Computed values

TiNi4P2 (space group P42/mnm); r2SCAN meta-GGA; site magnetic moment (max.) 0.29 μB; μ_0M_s 0.10 T; absolute DOS spin polarization at E$_{F}$ 0.0 %; energy by which FM order is favored over the best competing order 6 meV per magnetic atom
Al$_{3}$CuHf$_{2}$ (space group R-3m); r2SCAN meta-GGA; site magnetic moment (max.) 0.18 μB; μ_0M_s 0.07 T; absolute DOS spin polarization at E$_{F}$ 17 %; energy by which FM order is favored over the best competing order 3 meV per magnetic atom
LiMnP (space group Pnma); HSE06 hybrid DFT; site magnetic moment (max.) 4.08 μB; μ_0M_s 0.00 T
Mn4Co2Si3 (space group Amm2); r2SCAN meta-GGA; site magnetic moment (max.) 3.24 μB; μ_0M_s 1.51 T; absolute DOS spin polarization at E$_{F}$ 44 %; energy by which FM order is favored over the best competing order 72 meV per magnetic atom
Co$_{2}$BaKO$_{4}$ (space group I-4); HSE06 hybrid DFT; site magnetic moment (max.) 2.86 μB; μ_0M_s 0.10 T
MnBaS$_{3}$ (space group P6$_{3}$/mmc); DFT (PBE); site magnetic moment (max.) 2.60 μB; μ_0M_s 0.00 T; energy by which FM order is favored over the best competing order -78 meV per magnetic atom
olivine FeMnSiO$_{4}$; r²SCAN+U; site magnetic moment (max.) 4.22 μB; μ_0M_s 0.00 T; energy by which FM order is favored over the best competing order -18 meV per magnetic atom
Sn$_{2}$Pt$_{2}$U (space group P4/nmm); r2SCAN meta-GGA; site magnetic moment (max.) 2.75 μB; μ_0M_s 0.00 T; absolute DOS spin polarization at E$_{F}$ 0.0 %; energy by which FM order is favored over the best competing order -41 meV per magnetic atom
K$_{8}$Sb$_{3}$ (space group P-3m1); r2SCAN meta-GGA; site magnetic moment (max.) 0.19 μB; μ_0M_s 0.03 T; absolute DOS spin polarization at E$_{F}$ 98 %; energy by which FM order is favored over the best competing order 4 meV per magnetic atom
FeClF (space group P42/mmc); r²SCAN+U; site magnetic moment (max.) 3.35 μB; μ_0M_s 0.00 T; energy by which FM order is favored over the best competing order -27.6 meV per magnetic atom
Mn$_{3}$NaO$_{6}$ (space group P2$_{1}$/m); r²SCAN+U (remark: the magnetic order is undecided); site magnetic moment (max.) 3.36 μB; μ_0M_s 1.00 T; energy by which FM order is favored over the best competing order 0.0 meV per magnetic atom
manganese(III) oxide (space group C2/c); r²SCAN+U; site magnetic moment (max.) 3.29 μB; μ_0M_s 0.00 T; energy by which FM order is favored over the best competing order -15 meV per magnetic atom; vs measured: Mn2O3 (Pbca): ordered moment = 3.3 μB (for Mn, 2 K, neutron powder diffraction)
Ce2O3 (space group P-3m1); r²SCAN+U; site magnetic moment (max.) 0.92 μB; μ_0M_s 0.00 T; energy by which FM order is favored over the best competing order -2 meV per magnetic atom
Ni$_{4}$La$_{3}$CaO$_{12}$ (space group Im-3); r2SCAN meta-GGA; site magnetic moment (max.) 0.81 μB; μ_0M_s 0.16 T; absolute DOS spin polarization at E$_{F}$ 100 %; energy by which FM order is favored over the best competing order 65 meV per magnetic atom
CsRbV2H6 (space group P-6m2); HSE06 hybrid DFT; site magnetic moment (max.) 1.80 μB; μ_0M_s 0.00 T; energy by which FM order is favored over the best competing order -242 meV per magnetic atom
MnNiS$_{2}$ (space group I-42d); r2SCAN meta-GGA; site magnetic moment (max.) 3.96 μB; μ_0M_s 0.47 T; absolute DOS spin polarization at E$_{F}$ 100 %; energy by which FM order is favored over the best competing order 25 meV per magnetic atom
copper oxysulfate (space group Fddd); r²SCANh; site magnetic moment (max.) 0.71 μB; μ_0M_s 0.00 T; energy by which FM order is favored over the best competing order -7 meV per magnetic atom; vs measured: Cu2O(SO4) (monoclinic dolerophanite, C2/m): ordered moment = 0.86 μB (for Cu, 1.5 K, neutron powder diffraction); CuS0.5O2.5 (alloy, C2/m): saturation moment per atom = 0.0575 μB (along b, 1.5 K, neutron diffraction)
MnKHO (space group I2$_{1}$2$_{1}$2$_{1}$); r²SCAN+rVV10; site magnetic moment (max.) 3.48 μB; μ_0M_s 0.00 T; energy by which FM order is favored over the best competing order -217 meV per magnetic atom
CoNaN (space group P4$_{2}$/mmc); r2SCAN meta-GGA; site magnetic moment (max.) 1.90 μB; μ_0M_s 0.00 T; energy by which FM order is favored over the best competing order -327 meV per magnetic atom
PtGd$_{2}$As$_{2}$ (space group P6$_{3}$/mmc); r2SCAN meta-GGA; site magnetic moment (max.) 7.04 μB; μ_0M_s 0.00 T; absolute DOS spin polarization at E$_{F}$ 0.0 %; energy by which FM order is favored over the best competing order -2 meV per magnetic atom
Mn$_{4}$NaO$_{8}$ (space group C2/m); r²SCAN+U (remark: the magnetic order is undecided); site magnetic moment (max.) 3.29 μB; μ_0M_s 0.36 T; energy by which FM order is favored over the best competing order -6 meV per magnetic atom
TaK$_{2}$Br$_{6}$ (space group I4/mmm); r2SCAN meta-GGA; site magnetic moment (max.) 0.60 μB; μ_0M_s 0.00 T; energy by which FM order is favored over the best competing order -6 meV per magnetic atom
FeLiF$_{4}$ (space group I4$_{1}$md); r²SCAN+rVV10; site magnetic moment (max.) 3.95 μB; μ_0M_s 0.00 T; energy by which FM order is favored over the best competing order -67 meV per magnetic atom
HgYbF$_{4}$ (space group I4$_{1}$/amd); DFT (PBE); site magnetic moment (max.) 0.49 μB; μ_0M_s 0.06 T; absolute DOS spin polarization at E$_{F}$ 80 %
silver chromium thiophosphate (space group P2/c); r²SCAN+rVV10; site magnetic moment (max.) 2.70 μB; μ_0M_s 0.00 T; energy by which FM order is favored over the best competing order -33 meV per magnetic atom
MnCuAuAl (space group F-43m); r2SCAN meta-GGA; site magnetic moment (max.) 3.95 μB; μ_0M_s 0.80 T; absolute DOS spin polarization at E$_{F}$ 23 %; energy by which FM order is favored over the best competing order 63 meV per magnetic atom
MnCl$_{2}$O$_{8}$ (space group R-3); r²SCAN+U; site magnetic moment (max.) 4.30 μB; μ_0M_s 0.00 T; energy by which FM order is favored over the best competing order -1 meV per magnetic atom
Mn$_{2}$Cl$_{5}$ (space group C2/m); r²SCAN+rVV10; site magnetic moment (max.) 4.38 μB; μ_0M_s 0.00 T; energy by which FM order is favored over the best competing order -6 meV per magnetic atom
Fe$_{2}$Th (space group Fd-3m); r2SCAN meta-GGA; site magnetic moment (max.) 2.52 μB; μ_0M_s 0.84 T; absolute DOS spin polarization at E$_{F}$ 27 %; energy by which FM order is favored over the best competing order 10 meV per magnetic atom
ThCoN (space group P4/nmm); r2SCAN meta-GGA; site magnetic moment (max.) 1.82 μB; μ_0M_s 0.00 T; absolute DOS spin polarization at E$_{F}$ 0.0 %; energy by which FM order is favored over the best competing order -5 meV per magnetic atom
Fe$_{3}$CaO$_{6}$ (space group C2/c); r2SCAN meta-GGA; site magnetic moment (max.) 3.41 μB; μ_0M_s 0.00 T; energy by which FM order is favored over the best competing order -302.3 meV per magnetic atom
V$_{4}$LiO$_{5}$ (space group I4/m); r²SCAN+U; site magnetic moment (max.) 2.00 μB; μ_0M_s 0.00 T; absolute DOS spin polarization at E$_{F}$ 0.0 %; energy by which FM order is favored over the best competing order -234 meV per magnetic atom